Calculated properties

When monoclinic LaTaO4 is calculated with HSE06 hybrid DFT, the theoretical Eg (direct) is 5.16 eV. We ran HSE06 hybrid DFT on wurtzite-stannite Li2CdGeS4 and found that its theoretical Eg (direct) is 3.46 eV and its theoretical SOC-corrected band gap is 3.44 eV. Experimentally, it has a band gap of 3.1 eV (powder, diffuse reflectance) and a band gap of 3.1 eV. We ran HSE06 hybrid DFT on RbGdMo2O8 (Pbcn) and found that its theoretical Eg (direct) is 5.10 eV. When LaZnSbO (P4/nmm, tetragonal) is calculated with HSE06 hybrid DFT, the theoretical Eg (direct) is 0.61 eV, the theoretical SOC-corrected band gap is 0.37 eV, the ρ_calc is 6.61 g/cm^3 and the decomposition energy (negative if stable) is -68 meV atom⁻¹. When CsTbSe4 (P4/nbm, tetragonal) is calculated with HSE06 hybrid DFT (remark: 4f levels left out), the theoretical Eg (direct) is 1.96 eV and the theoretical SOC-corrected band gap is 1.26 eV. We ran HSE06 hybrid DFT on AgCuInGaTe4 (I-4, tetragonal) and found that its theoretical Eg (direct) is 1.09 eV, its ρ_calc is 5.86 g/cm^3 and its decomposition energy (negative if stable) is 6 meV atom⁻¹. When melilite-type Ba2ZnGe2O7 is calculated with HSE06 hybrid DFT, the theoretical Eg (direct) is 5.19 eV, the theoretical SOC-corrected band gap is 5.05 eV, the ρ_calc is 5.06 g/cm^3 and the decomposition energy (negative if stable) is -20 meV atom⁻¹. When tetragonal BaO2 (I4/mmm) is calculated with HSE06 hybrid DFT, the theoretical Eg (direct) is 3.84 eV. When AgAuSe (Cmcm, orthorhombic) is calculated with r²SCANh, the theoretical Eg (direct) is 1.27 eV, the ρ_calc is 8.88 g/cm^3 and the decomposition energy (negative if stable) is 11 meV atom⁻¹. When Aurivillius-phase SrBi2Ta2O9 (Cmc21, orthorhombic) is calculated with HSE06 hybrid DFT, the theoretical Eg (direct) is 3.81 eV, the ρ_calc is 8.60 g/cm^3 and the decomposition energy (negative if stable) is -12 meV atom⁻¹. When it is measured, the band gap is 3.94 eV (photoconductivity) and the density is 8.801 g/cm³ (from XRD lattice parameters). When Sc2GeTe4 (C2/m, monoclinic) is calculated with HSE06 hybrid DFT, the theoretical Eg (direct) is 1.24 eV and the theoretical SOC-corrected band gap is 0.65 eV. We ran HSE06 hybrid DFT on YAlN2 (Pna21) and found that its theoretical Eg (direct) is 3.61 eV, its theoretical SOC-corrected band gap is 3.53 eV, its ρ_calc is 4.38 g/cm^3 and its decomposition energy (negative if stable) is 181 meV atom⁻¹. When Mg2NbN3 (C2/c, monoclinic) is calculated with HSE06 hybrid DFT, the theoretical Eg (direct) is 3.02 eV. We ran HSE06 hybrid DFT on Y2W2O7 (Cm, monoclinic) and found that its theoretical Eg (direct) is 0.92 eV. We ran HSE06 hybrid DFT on BiAuO3 (Pnma, orthorhombic) and found that its theoretical Eg (direct) is 2.05 eV. We ran HSE06 hybrid DFT on La2ZnO4 (P42/ncm, tetragonal) and found that its theoretical Eg (direct) is 3.14 eV and its theoretical SOC-corrected band gap is 3.14 eV. When K2TeBr2Cl4 (P21/c, monoclinic) is calculated with HSE06 hybrid DFT, the theoretical Eg (direct) is 3.33 eV. When Cu2MgSnSe4 (I-42m, tetragonal) is calculated with HSE06 hybrid DFT, the theoretical Eg (direct) is 0.98 eV. When CaSc2Se4 (P2/m) is calculated with HSEsol, the theoretical Eg (direct) is 1.43 eV, the ρ_calc is 4.28 g/cm^3 and the decomposition energy (negative if stable) is 9 meV atom⁻¹. We ran HSE06 hybrid DFT on SrIF (P4/nmm) and found that its theoretical Eg (direct) is 5.53 eV. We ran HSE06 hybrid DFT on Cu2CdSnTe3Se (Cm) and found that its theoretical Eg (direct) is 0.61 eV and its theoretical SOC-corrected band gap is 0.45 eV. We ran HSE06 hybrid DFT on KCuO (I4/mmm, tetragonal) and found that its theoretical Eg (direct) is 2.95 eV. When Ga3AlSb4 (P-43m) is calculated with HSE06 hybrid DFT, the theoretical Eg (direct) is 1.09 eV. We ran HSE06 hybrid DFT on Cs2GeTe3O12 (R-3m) and found that its theoretical Eg (direct) is 2.65 eV and its theoretical SOC-corrected band gap is 2.37 eV. When Ba3(AsO4)2 (R-3m, rhombohedral) is calculated with HSE06 hybrid DFT, the theoretical Eg (direct) is 6.48 eV and the theoretical SOC-corrected band gap is 6.25 eV. When KAlMo2O8 (P-3m1, trigonal) is calculated with HSE06 hybrid DFT, the theoretical Eg (direct) is 5.42 eV and the theoretical SOC-corrected band gap is 5.41 eV. When AlSnO3 (P-31m) is calculated with HSE06 hybrid DFT, the theoretical Eg (direct) is 3.47 eV and the theoretical SOC-corrected band gap is 3.47 eV. We ran HSE06 hybrid DFT on Ba3Ti3O6(BO3)2 (P-62m, hexagonal) and found that its theoretical Eg (direct) is 4.15 eV. We ran HSE06 hybrid DFT on InSbS3 (Cmc21, orthorhombic) and found that its theoretical Eg (direct) is 1.68 eV and its theoretical SOC-corrected band gap is 1.05 eV. We ran HSE06 hybrid DFT on HgCdSe2 (P-4m2, tetragonal) and found that its theoretical Eg (direct) is 0.63 eV. We ran HSE06 hybrid DFT on AgGe2Te3 (P-1) and found that its theoretical Eg (direct) is 1.09 eV. We ran HSE06 hybrid DFT on InGeTe3 (R-3, rhombohedral) and found that its theoretical Eg (direct) is 1.28 eV.